| Crystal | Symmetry | System | Method | Result | expt. |
|---|---|---|---|---|---|
| CrMo2SiN2 | P4mm | - | DFT-PBEsol | formation energy -0.37 eV/atom | - |
| inverse Heusler Mn2CoAl | - | - | MVS | magnetic moment 2.00 μB/atom | saturation moment per atom = 0.515 μB (polycrystal, 5 K, SQUID VSM magnetisation) |
| HgMnSSe | Cm | - | DFT-r2SCAN | calculated band gap 0.22 eV | - |
| V4MoIr5 | P4/mmm, tetragonal | - | optB88-vdW | density of states within about 0.2 eV of the Fermi level 1.025 states/eV per atom | - |
| DyRuNi | Imma, orthorhombic | -3.6% biaxial strain in the (100) plane | DFT-PBEsol | longest distance from Ni to its first shell of neighbours 2.534 Å; strain normal to the (100) plane 4.079 % | - |
| Ag2Ta2Se5S | Cm, monoclinic | +1% uniaxial strain along [010] | DFT-r2SCAN | lattice constant a 14.68 Å; lattice constant b 3.551 Å; lattice constant c 8.101 Å; density 7.900 g/cm³; mean distance to the nearest neighbour 2.588 Å; shortest distance from S to its first shell of neighbours 2.548 Å | - |
| BaRuO4 | I41/amd, tetragonal | - | vdW-DF-cx | calculated band gap 0.54 eV | - |
| Cu2MoCl6 | R-3 | -1.5% biaxial strain in the (0001) plane | HSE06+D3(BJ) | magnetic moment 0.22 μB/atom | - |